NbZrTi2O8 in Imm2, No. 44 / DFT-PBE (remark: doubtful) / density of states within about 0.4 eV of the Fermi level 0.340 states/eV per atom / spin polarisation near the Fermi level 46.02 %
YInN2 in P21/m, No. 11 / DFT-PBEsol / electron effective mass 0.13 electron masses
CoNi2Ge6 in I4/mmm, No. 139, same cell size and shape as CoNi2Si6 / PW91 / density of states within about 0.2 eV of the Fermi level 0.244 states/eV per atom
NiCuAl2 in R3m, No. 160 / DFT-PBEsol / density of states within about 0.2 eV of the Fermi level 0.465 states/eV per atom
Hf2ZrSSe5 in P3m1, No. 156 / PBE+D3(BJ) (remark: without LO-TO splitting) / highest zone-center phonon 314 cm⁻¹
Nb2WMo in Pmm2, at 12 GPa / DFT-PBE / longest distance from W to its first shell of neighbours 2.776 Å / change in volume -4.737 %
NbSe2 (niobium diselenide) in P63/mmc, No. 194, under 3 GPa / PBE+D3(BJ) / volume 19.6 Å³ per atom; vs measured: NbSe2 (P63/mmc) at ambient pressure: volume = 21.44 Å³/atom (diffraction)
ordered PbSi0.5Ge1.5 in P3m1, No. 156 / DFT-PBE / volume 29.3 Å³ per atom
SnO2 (stannic oxide) in Fd-3m, No. 227 / DFT (LDA) / volume 28.3 Å³ per atom; vs measured: SnO2 (P42/mnm): volume = 11.92 Å³/atom (diffraction)
AgMg2InSe4 in Cm / MACE-MPA-0 (machine-learned potential) / lowest optical phonon at the zone centre (negative if imaginary) 28.64 cm⁻¹
AgGaS2 (silver thiogallate) in Amm2, No. 38 / DFT-PBEsol / formation energy -0.39 eV per atom; vs measured: AgGaS2 (I-42d): formation enthalpy = -302.8 kJ/mol (298 K, EMF)
ScIn3O6 in R3, No. 146 / mBJ / electron effective mass 0.37 electron masses